Calculated properties

| formula | space group | system | method | remark | result | experiment |
|---|---|---|---|---|---|---|
| (110) AuMgPdY surface | F-43m | t_film = 11.9 Å | DFT-HSE06 | doubtful: it includes the strain energy of another functional's geometry | specific surface energy 1.0 J/m² | - |
| Al2Pd3Zn2 | R-3m | - | r²SCAN-L | - | D(E) averaged from about 0.2 eV below to about 0.2 eV above EF 0.260 states/eV per atom | - |
| Ge4NbTa2Ti3 | Amm2 | - | PET-OMat-S (machine-learned potential) | - | formation energy from the elements -0.6 eV/atom | - |
| (010) CNSc4 surface | C2/m | t_film = 9.7 Å | MACE-MPA-0 (machine-learned potential) | - | specific surface energy 1.6 J/m² | - |
| As4BeGe2Zn | I-4 | - | r²SCAN+D3(BJ)-ATM | - | V/N 21 Å³/atom | - |
| F3Li3O3W | R3 | - | DFT-r2SCAN | - | direction-averaged hole mass mh (harmonic mean) 3.425 mₑ | - |
| HfPt2Se3Te3 | Cm | Cl_Te (site 3 of 3), sublattice concentration 1/12 | r²SCAN+D3(BJ) | - | cell length a 19.42 angstrom; b 3.806 angstrom; lattice parameter c 6.095 angstrom; change in average atomic volume -1.432 % | - |
| BaSiF6 (barium fluosilicate) | Fm-3m | (110) face, t_film = 6.0 Å | r²SCAN-L | - | computed Eg^dir 5.954 eV | - |
| (11-20) Cd2Hg2SSe3 surface | P3m1 | t_film = 10.7 Å | DFT (LDA) | - | computed bandgap 1.0 eV | - |
| (11-20) AsGa4NP2 surface | P3m1 | t_film = 3.7 Å | DFT (LDA) | - | conduction band minimum below the vacuum level 3.5 eV | - |
| La3In5 | Cmcm | - | PET-OMat-S (machine-learned potential) | - | K0 50 GPa | - |
| AcIPt | - | neutral V_Ac in a sheet, 24-atom supercell, elemental reference states | GAM | doubtful: it includes the strain energy of another functional's geometry | formation energy 2.2 eV | - |
| GeNi7 | P-6m2 | Co_Ni (site 1 of 3), 7.14% Co doping | SCAN+rVV10 | - | D(E) averaged from about 0.4 eV below to about 0.4 eV above EF 0.916 states/eV per atom; near-EF spin polarization -57.05 %; total spin moment per cell 8.97 Bohr magnetons; largest on-site spin moment 2.078 Bohr magnetons | - |
| (100) FMnO3Sr2 surface | P4/nmm | t_film = 7.6 Å | HSE12s | not the ground state | ionization potential 5.2 eV | - |
| NbMo3S4Se4 | Pmm2 | neutral Se-on-Mo antisite (site 1 of 3), 24-atom cell, from the pure elements | rVV10 | - | formation energy 5.0 eV | - |
| IrV3 | Fm-3m | - | DFT-r2SCAN | - | V/N 13 Å³/atom | IrV3 (Pm-3n): volume 13.70 Å³/atom (diffraction) |
| Co2Pt5Ni3 | C2/m | - | DFT-r2SCAN | without LO-TO splitting | ω_max(Γ) 239 cm⁻¹ | - |
| (001) Mg5Pt2 surface | C2/c | t_film = 3.7 Å | DFT-r2SCAN | doubtful | D(E) averaged from about 0.2 eV below to about 0.2 eV above EF 0.422 states/eV per atom | - |
| La2Pd3Sn4Ti | C222 | Bi_Sn (site 2 of 3), sublattice concentration 1/12 | DFT-HSE06 | - | D(E) averaged from about 0.4 eV below to about 0.4 eV above EF 0.383 states/eV per atom | - |
| (100) Ni4Pt7 surface | P-1 | t_film = 4.5 Å | DFT-PBEsol | - | magnetic moment 0.3 μ_B/atom | - |
| FrO3Sb | R-3 | N_O, sublattice concentration 1/18 | DFT-HSE06 | doubtful | computed maximum bandgap in the neighbourhood of the Fermi energy 2.849 eV | - |
| Ag6Co3Ni5Ru2 | P1 | - | DFT-PBEsol | - | magnetic moment 0.5 μ_B/atom | - |
| Al8NiY2 | P4/mmm | - | r²SCAN+rVV10 | - | D(E) averaged from about 0.4 eV below to about 0.4 eV above EF 0.289 states/eV per atom | - |
| (100) InO8V2Y surface | I-4m2 | t_film = 10.5 Å | TM | - | conduction band minimum below the vacuum level 4.5 eV | - |
| AlGa2P3 | Pm | neutral V_Ga (site 4 of 4), 24-atom supercell, elemental reference states | DFT (LDA) | doubtful: it includes the strain energy of another functional's geometry | formation energy 4.5 eV | - |
| CdPb3Sn2Te6 | Pm | neutral O_i, 24-atom simulation cell | DFT-PBEsol | - | D(E) averaged from about 0.4 eV below to about 0.4 eV above EF 0.362 states/eV per atom | - |
| GaIn2N5Sc2 | Immm | - | DFT-PBEsol | - | K0 197 GPa | - |
| Hf6N5 | C2/m | - | PET-MAD-S 1.6 (machine-learned potential) | - | GH 137.0 GPa; Young's modulus (Voigt–Reuss–Hill average) 340.3 GPa; Hill-averaged Poisson ratio 0.242; longitudinal acoustic velocity (polycrystalline average) 5.426 km s⁻¹; shear sound speed (polycrystalline) 3.166 km s⁻¹; Debye temperature derived from elastic moduli 449.2 K | - |
| C5SiTa4Zr2 | Pm | - | DFT-r2SCAN | - | cell length a 5.619 angstrom; b 3.211 angstrom; lattice parameter c 8.643 angstrom | - |
| Fe4Mn3Ni4Pd3 | P4mm | - | DFT-r2SCAN | - | elastic stiffness c13 146.2 GPa; elastic stiffness c33 220.9 GPa; elastic stiffness c44 81.75 GPa; largest on-site spin moment 4.132 Bohr magnetons; Hill-averaged Poisson ratio 0.335 | - |
| NbRh2Ta5 | P-4m2 | - | optB88-vdW | - | D(E) averaged from about 0.4 eV below to about 0.4 eV above EF 0.734 states/eV per atom | - |
| AlGa5Sc2 | Pbam | - | DFT (LDA) | - | D(E) averaged from about 0.4 eV below to about 0.4 eV above EF 0.378 states/eV per atom | - |